DFT results

Q: What does r2SCAN+rVV10 shifted to the HSE06 gap give for monoclinic CaKGeCl5 (C2/c)?
A: The threshold energy for direct absorption of 1 per micrometer is 4.75 eV, the calculated offset of the absorption onset above the band gap is 0.05 eV, the threshold energy for direct absorption of 10 per micrometer is 4.92 eV, the direct contribution to the absorption coefficient at 589 nm is 0.00 per μm and the ideal solar cell efficiency η (thickness L = 0.5 μm, direct absorption) is 0.0 %.

Task: estimate the r2SCAN+U result for monoclinic lithium cerium iodide (LiCeI3) (P21/m).
Answer: E_above_hull 15 meV/atom and D_calc 4.54 g/cc

Task: estimate the r2SCAN result for orthorhombic Hf3Cu6Ga5 intermetallic (Immm).
Answer: unscreened Drude plasma energy 3.60 eV, unscreened plasma energy (minimum over polarisation directions) 3.02 eV, position of the lowest plasmon resonance 14.94 eV, Q_LSP (−ε′/ε″) at 633 nm 0.03, solar absorptivity of the opaque material 43 % and fraction of daylight transmitted by a 10-nm-thick film 28 %

Q: What does r2SCAN give for monoclinic MgNiIn3 intermetallic (P21/m)?
A: The shear modulus μ is 23.1 GPa, the Young's modulus is 61.9 GPa, the Poisson ratio (ν) is 0.34, the D_calc is 6.82 g/cc, the bulk modulus B is 63.8 GPa and the universal anisotropy index A^U is 0.95.

Q: What does r2SCAN give for La4Ni3Ir (Pmm2)?
A: The formation energy from the elements is -0.41 eV per atom.

Q: What does r2SCAN give for SrMg2CoGa (P4/mmm)?
A: The electric field gradient Vzz at Ga is -15.3 ×10²¹ V/m², the asymmetry parameter of the electric field gradient at Ga is 0.00, the Ga NQCC (absolute value) is 63.2 MHz and the highest nuclear quadrupole resonance frequency of gallium is 31.6 MHz.

Task: estimate the r2SCAN result for monoclinic HfAu9 intermetallic (C2/m).
Answer: L* 81, CIE a* 3, CIE 1976 b* coordinate 3 and CIELAB chroma C* 4

Q: What does r2SCAN give for monoclinic Sr2Ag2Al3 intermetallic (C2/m)?
A: The calculated bandgap is 0.00 eV.

Task: estimate the r2SCAN result for monoclinic K3NpO8 (P21/c).
Answer: shortest O–O bond length 1.33 Å, minimum neptunium–oxygen bond distance d_min 1.88 Å and minimum potassium–oxygen bond distance d_min 2.67 Å

Q: What does r2SCAN give for tetragonal nickel iron nitride (NiFeN) (P4/mmm)?
A: The nickel 3d density of states at the Fermi energy per eV per nickel atom is 0.59, the iron 3d density of states at the Fermi energy per eV per iron atom is 0.82 and the nitrogen 2p density of states at the Fermi energy per eV per nitrogen atom is 0.21.

Q: What does r2SCAN give for tetragonal Bi2YbO4Cl (P4/mmm)?
A: The net spin moment is 0.00 μB per atom.
Experimentally, Bi2YbO4Cl (P4/mmm) has a saturation moment per atom of 0.225 μB (tetragonal P4/mmm, powder, in a saturating field, 0.4 K, isothermal magnetization up to 70 kOe).

Q: What does r2SCAN give for orthorhombic bismuth manganese platinum oxide (Bi2MnPtO8) (Cmmm)?
A: The formation energy from the elements is -1.09 eV per atom.

Q: What does r2SCAN+rVV10 give for monoclinic CuSiF6·4H2O (P21/c)?
A: The density of states effective mass for electrons is 26 m_e, the Nc at 300 K is 3.4e+21 cm⁻³, the energy offset of the next same-spin conduction band is 0.00 eV, the spin splitting between the conduction band edges is 3.24 eV, the density-of-states mass md* for holes is 23 m_e and the effective DOS Nv (T = 300 K) is 2.7e+21 cm⁻³.

Task: estimate the r2SCAN result for hexagonal CaPd2Sn intermetallic (P63/mmc).
Answer: N(EF) including spin-orbit coupling 0.52 per eV per atom

Task: estimate the r2SCAN+U+rVV10 result for monoclinic Cu3Te2O6F2 (C2/m).
Answer: E_above_hull 75 meV/atom, D_calc 5.19 g/cc and formation energy with SOC -1.148 eV per atom

Q: What does r2SCAN give for TlAlCr2O8 (C2/m)?
A: The hole effective mass mh* normal to the (001) plane is 1.5 m_e, the effective mass of holes in the b direction is 2.8 m_e and the mh* along a is 7.3 m_e.